Simulation summary

We ran DFT (PBEsol) on Ta₄W₃ [Cm] and found that its N(E) within ~0.2 eV of E_F is 0.765 states/eV per atom, its G_VRH is 86.61 GPa, its Young's modulus (Voigt–Reuss–Hill average) is 233.0 GPa, its Poisson's ratio from the Hill-averaged bulk and shear moduli is 0.345, its aggregate compressional wave velocity V_P is 4.498 km/s and its transverse sound velocity v_t of the polycrystalline aggregate is 2.186 km/s.
We ran hybrid DFT (HSE06) on MnTa₃ (1 1 0) [P4/mmm] (thickness t = 6.6 Å) and found that its theoretical E_g is 0.0 eV.
When Si substituting for In in InAlBP3 [Pmn21] (1 in 4) is calculated with MACE-MPA-0+D3(BJ) (machine-learned potential), the energy of substitution is -0.4 eV.
When AgAu₃Sn₃ [R3̄] is calculated with PET-MAD-S 1.6 (machine-learned potential), the G_VRH is 7.98 GPa, the Young's modulus (Voigt–Reuss–Hill average) is 23.00 GPa, the elastic tensor component C11 is 88.96 GPa, the elastic tensor component C12 is 72.13 GPa, the elastic tensor component C13 is 41.75 GPa and the elastic tensor component C33 is 98.19 GPa.
We ran PET-MAD-S 1.6 (machine-learned potential) on Sr2GeNAs [P21/m] and found that its G_VRH is 28.43 GPa, its Young's modulus (Voigt–Reuss–Hill average) is 72.35 GPa, its Poisson's ratio from the Hill-averaged bulk and shear moduli is 0.272, its aggregate compressional wave velocity V_P is 4.359 km/s, its transverse sound velocity v_t of the polycrystalline aggregate is 2.438 km/s and its Debye characteristic temperature from elastic data is 282.6 K.
When La2Ti13Se12 [C2/m] (far pair) is calculated with optPBE-vdW, the N(E) within ~0.4 eV of E_F is 0.773 states/eV per atom.
We ran DFT (r2SCAN) on a neutral nitrogen-site vacancy (V_{N}) in C₂N₂TaZr₃ [R3̄m] (32-atom supercell) and found that its N(E) within ~0.4 eV of E_F is 0.283 states/eV per atom.
We ran DFT (PBEsol) on MoNiP [Pnma] and found that its cell volume per atom is 12 Å³ per atom. As measured, MoNiP (P-62m) has a volume of 12.24 Å³/atom (diffraction).
We ran MS-B86bl on Ba₃CaSr₃ [P6₃/m] and found that its N(E) within ~0.4 eV of E_F is 1.524 states/eV per atom.
When Al₁₈Ni₃Ta₂Ti [C2] is calculated with hybrid DFT (HSE06), the theoretical E_g is 0.0 eV.
When AlCTa₂ MAX phase (101̄0) (thickness t = 8.0 Å) is calculated with DFT (r2SCAN), the surface energy per unit area is 3.1 J/m^2.
We ran hybrid DFT (HSE06) on a substitutional platinum impurity at the silicon site (Pt_{Si}) in InSiTe₃ [P3̄1m] (substitution level 1/6) and found that its theoretical E_gap (HOMO-LUMO) is 0.000 eV.